First-principles data

ReMn5Pt2 in P4/mmm, neutral Pt vacancy (next to 12 Mn), 32-atom cell by r2SCAN meta-GGA -> density of states N(E) averaged over approximately E<sub>F</sub> ± 0.4 eV 0.762 states/eV per atom, spin polarization near E<sub>F</sub> -7.61 %, net spin magnetization integrated over the cell 30.3 μ_B, largest atomic spin magnetic moment 3.807 μ_B
Ga<sub>2</sub>Pt<sub>9</sub>Sn in P-3m1, No. 164 by r2SCAN meta-GGA -> density of states N(E) averaged over approximately E<sub>F</sub> ± 0.4 eV 0.461 states/eV per atom
CHfN<sub>4</sub>Zr<sub>4</sub> in Cm, No. 8, neutral vacancy on the nitrogen sublattice (V<sub>N</sub>) (site 4 of 4), calculated in a cell of 30 atoms by DFT (PBE) -> density of states N(E) averaged over approximately E<sub>F</sub> ± 0.4 eV 0.318 states/eV per atom
ordered Hf<sub>0.4</sub>Ti<sub>0.6</sub>N in C2/m, No. 12, carbon incorporated on the nitrogen sublattice (C<sub>N</sub>) (site 1 of 3), 1 of 15 replaced by AM05 -> density of states N(E) averaged over approximately E<sub>F</sub> ± 0.4 eV 0.371 states/eV per atom
NbS<sub>3</sub>SeW in P3m1, No. 156 by GFN1-xTB (tight binding) -> density of states N(E) averaged over approximately E<sub>F</sub> ± 0.4 eV 0.530 states/eV per atom
TaNbVN3 in Amm2, neutral V vacancy, 30-atom cell by r2SCAN meta-GGA -> density of states N(E) averaged over approximately E<sub>F</sub> ± 0.4 eV 0.260 states/eV per atom
GeHf<sub>2</sub> in I4/mcm, No. 140, neutral vacancy on the germanium sublattice (V<sub>Ge</sub>), calculated in a cell of 24 atoms by DFT (PBEsol) -> density of states N(E) averaged over approximately E<sub>F</sub> ± 0.4 eV 0.570 states/eV per atom
HfNbS<sub>6</sub>Sn in P3m1, No. 156, selenium incorporated on the sulfur sublattice (Se<sub>S</sub>) (site 5 of 6), 1 of 24 replaced by r2SCAN meta-GGA -> density of states N(E) averaged over approximately E<sub>F</sub> ± 0.4 eV 0.231 states/eV per atom
Ag<sub>4</sub>Mg<sub>3</sub>Sc in Im-3m, No. 229 by revTPSS (remark: doubtful: the average over energy may be far from the value at the Fermi level itself, and can even change the other way) -> density of states N(E) averaged over approximately E<sub>F</sub> ± 0.4 eV 0.578 states/eV per atom
WMoSi4 in Cmme, neutral N interstitial, 36-atom cell by r2SCAN meta-GGA -> density of states N(E) averaged over approximately E<sub>F</sub> ± 0.4 eV 0.136 states/eV per atom
N<sub>3</sub>TaW<sub>2</sub> in R32, No. 155 by r2SCAN+rVV10 -> density of states N(E) averaged over approximately E<sub>F</sub> ± 0.4 eV 0.448 states/eV per atom
Si4C3Ge in Pm by DFT (PBEsol) -> density of states N(E) averaged over approximately E<sub>F</sub> ± 0.4 eV 0.130 states/eV per atom
GaSiTh in I-4m2, No. 119 by r2SCAN+D3(BJ) -> density of states N(E) averaged over approximately E<sub>F</sub> ± 0.4 eV 0.603 states/eV per atom
ordered MnS<sub>0.5</sub>Se<sub>0.5</sub> in C2/m, No. 12, bromine incorporated on the selenium sublattice (Br<sub>Se</sub>), in-plane biaxial strain of +3.6%, (11-20) orientation (pseudocubic {110}), 1-in-9 substitution by DFT (PBEsol) (remark: not the ground state) -> density of states N(E) averaged over approximately E<sub>F</sub> ± 0.4 eV 0.589 states/eV per atom, spin polarization near E<sub>F</sub> -15.44 %, net spin magnetization integrated over the cell 78.55 μ_B, largest atomic spin magnetic moment 3.903 μ_B
orthorhombic PtSi in Pnma, (010) surface, 5.4 Å film by r2SCAN+rVV10 -> density of states N(E) averaged over approximately E<sub>F</sub> ± 0.4 eV 0.401 states/eV per atom
beta-W-type InNb<sub>3</sub>, zinc incorporated on the indium sublattice (Zn<sub>In</sub>), 1 of 8 replaced by DFT (PBEsol) -> density of states N(E) averaged over approximately E<sub>F</sub> ± 0.4 eV 1.293 states/eV per atom
Fe<sub>6</sub>PdPt in P4/mmm, No. 123, lead incorporated on the platinum sublattice (Pb<sub>Pt</sub>), 1 of 4 replaced by DFT (PBE) -> density of states N(E) averaged over approximately E<sub>F</sub> ± 0.4 eV 1.056 states/eV per atom, spin polarization near E<sub>F</sub> -59.25 %, largest atomic spin magnetic moment 2.677 μ_B
LaRhSi<sub>3</sub> in I4mm, No. 107, gallium incorporated on the silicon sublattice (Ga<sub>Si</sub>) (5-fold site), 1 of 15 replaced by DFT (PBEsol) (remark: doubtful: the average over energy may be far from the value at the Fermi level itself, and can even change the other way) -> density of states N(E) averaged over approximately E<sub>F</sub> ± 0.4 eV 0.330 states/eV per atom
AlB<sub>2</sub>Mn<sub>2</sub> MAB phase in Cmmm, No. 65 by RPBE -> density of states N(E) averaged over approximately E<sub>F</sub> ± 0.4 eV 0.545 states/eV per atom, spin polarization near E<sub>F</sub> 19.78 %, largest atomic spin magnetic moment 0.395 μ_B; vs measured: ordered moment = 0.71 μB (for Mn, at 1.6 K, by neutron diffraction)
OsPZr in P31m, No. 157, arsenic incorporated on the phosphorus sublattice (As<sub>P</sub>) (next to 6 Os and 3 Zr), 1 of 9 replaced by DFT (PBEsol) (remark: doubtful: the average over energy may be far from the value at the Fermi level itself, and can even change the other way) -> density of states N(E) averaged over approximately E<sub>F</sub> ± 0.4 eV 0.465 states/eV per atom
hcp Al, (10-10) facet, d<sub>slab</sub> = 4.9 Å by MS2 -> density of states N(E) averaged over approximately E<sub>F</sub> ± 0.4 eV 0.473 states/eV per atom
Fe3Co in P4/mmm, Mn substituting for Co, 12.5% Mn by DFT (PBEsol) -> density of states N(E) averaged over approximately E<sub>F</sub> ± 0.4 eV 0.833 states/eV per atom, spin polarization near E<sub>F</sub> 11.29 %, net spin magnetization integrated over the cell 69.74 μ_B, largest atomic spin magnetic moment 2.483 μ_B
Ag<sub>3</sub>Co<sub>3</sub>Cu<sub>3</sub>InPd<sub>2</sub> in P3m1, No. 156 by MS2 -> density of states N(E) averaged over approximately E<sub>F</sub> ± 0.4 eV 0.548 states/eV per atom, spin polarization near E<sub>F</sub> -39.16 %, largest atomic spin magnetic moment 1.893 μ_B
AgAu in R-3m, No. 166 by optB86b-vdW -> density of states N(E) averaged over approximately E<sub>F</sub> ± 0.4 eV 0.277 states/eV per atom
Si3C in Imm2 by DFT (PBEsol) -> density of states N(E) averaged over approximately E<sub>F</sub> ± 0.4 eV 0.154 states/eV per atom
aurostibite (AuSb<sub>2</sub>) by DFT (PBEsol) -> density of states N(E) averaged over approximately E<sub>F</sub> ± 0.4 eV 0.410 states/eV per atom
ordered In<sub>2.5</sub>Al<sub>0.5</sub>NSb<sub>2</sub> in Pm, No. 6, neutral interstitial copper (Cu<sub>i</sub>), calculated in a cell of 24 atoms by DFT-LDA -> density of states N(E) averaged over approximately E<sub>F</sub> ± 0.4 eV 0.207 states/eV per atom
Au<sub>3</sub>W in Fm-3m, No. 225 by DFT (PBE) (remark: doubtful) -> density of states N(E) averaged over approximately E<sub>F</sub> ± 0.4 eV 0.889 states/eV per atom
C<sub>3</sub>GeSi<sub>8</sub> in Cm, No. 8 by DFT (PBE) -> density of states N(E) averaged over approximately E<sub>F</sub> ± 0.4 eV 0.118 states/eV per atom
NaPd3O4 in Pm-3n, neutral Na-on-Pd antisite, 32-atom cell by DFT (PBE) (remark: doubtful) -> density of states N(E) averaged over approximately E<sub>F</sub> ± 0.4 eV 0.576 states/eV per atom
ordered Nb<sub>0.75</sub>Ta<sub>0.25</sub>Al<sub>2</sub> in Cm, No. 8 by DFT (PBE) -> density of states N(E) averaged over approximately E<sub>F</sub> ± 0.4 eV 0.426 states/eV per atom
MoNb<sub>2</sub>W<sub>2</sub> in I4/mmm, No. 139, hafnium incorporated on the niobium sublattice (Hf<sub>Nb</sub>), Hf doping level: 25% by DFT-LDA -> density of states N(E) averaged over approximately E<sub>F</sub> ± 0.4 eV 0.622 states/eV per atom